compound; space group; case; functional; remark; V/N [Å³/atom]; experiment
BaPbHf2O6 (barium lead hafnium oxide); P4/mmm, no. 123; -; DFT-LDA; -; 13.8; -
Sr2SeSO2; Cc, no. 9; -; PBE+D4; -; 21.7; -
PZT 50/50 (Pb2ZrTiO6); Pmm2, no. 25; -; DFT (PBE); -; 14.4; -
3R-molybdenum disulfide; R3m, no. 160; under biaxial strain of -1.5% in the (0001) plane; PBE+D3(BJ); -; 16.8; unstrained MoS2 (R3m): volume = 17.61 Å³/atom (diffraction)
Sr2Cu3InO7; Pmmm; at 8 GPa; PET-MAD-S 1.6 (machine-learned potential); -; 11.6; -
TiGeSi; F222; -; PET-OMat-S (machine-learned potential); -; 15.2; -
TaNbN; Cm; -; DFT (PBE); -; 13.5; -
ordered Sn0.5Ge0.25Si0.25; Pmm2, no. 25; under biaxial strain of +0.75% in the (100) plane; r2SCAN meta-GGA; -; 28.2; -
cubic germanium telluride; -; -; r2SCAN meta-GGA; -; 26.7; volume = 27.27 Å³/atom (diffraction)
ordered Ga0.25Al0.75N; Cm, no. 8; -; PBE+D3; -; 10.8; -
NbW3Se8; Imm2; -4.5% uniaxial strain along [001]; GFN1-xTB (tight binding); -; 17.9; -
ordered NbAs0.25P0.75; Cc, no. 9; Cc ordering, 38% unlike pairs; PET-MAD-S 1.6 (machine-learned potential); -; 16.4; -
cubic InKRb2F6; -; -; MACE-MPA-0 (machine-learned potential); -; 20.1; volume = 18.78 Å³/atom (298 K, diffraction)
rutile VO2; P42/mnm; -; PET-OMat-S (machine-learned potential); doubtful: it relaxed to a cell whose proportions differ from the given one's by over 8%; 10.3; volume = 9.77 Å³/atom (diffraction)
InGaO3 (indium gallium oxide); R3c, no. 161; -; SevenNet-l3i5 (machine-learned potential); -; 11.5; InGaO3 (P63/mmc): volume = 11.42 Å³/atom (diffraction)
bismuth scandate (BiScO3); P4mm, no. 99; P = 2 GPa; DFT-LDA; -; 13.5; BiScO3 (C2) at ambient pressure: volume = 13.73 Å³/atom (diffraction)